DFT results

When C7 Ta6 Zr1 in R-3m, rhombohedral (-2% uniaxial strain along [0001]) is calculated with DFT-PBEsol, the average volume per atom is 11.1 A^3/atom.

We ran GFN1-xTB (tight binding) on B2NP in P-3m1 and found that its average volume per atom is 10.3 A^3/atom.

When InGaAl3As5 in R3m is calculated with PET-MAD-S 1.6 (machine-learned potential), the average volume per atom is 24.0 A^3/atom.

We ran DFT-PBEsol on PbSi3Ge4 in P3m1 and found that its average volume per atom is 23.6 A^3/atom.

When Bi4 F6 Mn3 O6 in I-43m, cubic is calculated with PBE+U, the average volume per atom is 17.0 A^3/atom.

We ran PET-MAD-S 1.6 (machine-learned potential) on ordered Sc0.6Ga0.4N in I4/mmm, tetragonal and found that its average volume per atom is 10.6 A^3/atom.

We ran DFT-PBEsol on rutile-type RuO2 (-2.4% biaxial strain in the (001) plane) and found that its average volume per atom is 10.0 A^3/atom. Measurements on unstrained RuO2 (P42/mnm) find a volume of 10.45 Å³/atom (diffraction).

We ran SevenNet-l3i5 (machine-learned potential) on Br1 Cr1 Li1 P1 in P3m1, trigonal (+4.5% biaxial strain in the (0001) plane) and found that its average volume per atom is 20.1 A^3/atom.

We ran DFT-PBEsol on As2 N2 Nb3 Ta1 in Cm, monoclinic and found that its average volume per atom is 13.9 A^3/atom.

When ordered Ge0.75Si0.25 in P3m1, trigonal is calculated with GFN1-xTB (tight binding), the average volume per atom is 23.7 A^3/atom.

We ran PET-MAD-S 1.6+D3(BJ) (machine-learned potential) on BiTeCl in P63mc and found that its average volume per atom is 32.8 A^3/atom.

We ran PET-OMAD-S (machine-learned potential) on C2 Si1 W1 in R3m, rhombohedral and found that its average volume per atom is 11.5 A^3/atom.

We ran GFN1-xTB (tight binding) on Ge1 Si2 in P-3m1, trigonal (-3.6% biaxial strain in the (0001) plane) and found that its average volume per atom is 21.5 A^3/atom.

We ran PET-OMat-S (machine-learned potential) on Ag2CuSn in P21/m (+2.4% biaxial strain in the (001) plane) and found that its average volume per atom is 18.0 A^3/atom.

We ran rev-vdW-DF2 on TiTaSe4 in P-3m1 and found that its average volume per atom is 21.6 A^3/atom.

We ran EAM (force field) on Co6 Fe5 Ni1 Pt2 in P4mm, tetragonal (+3% uniaxial strain along [110]) and found that its average volume per atom is 11.6 A^3/atom.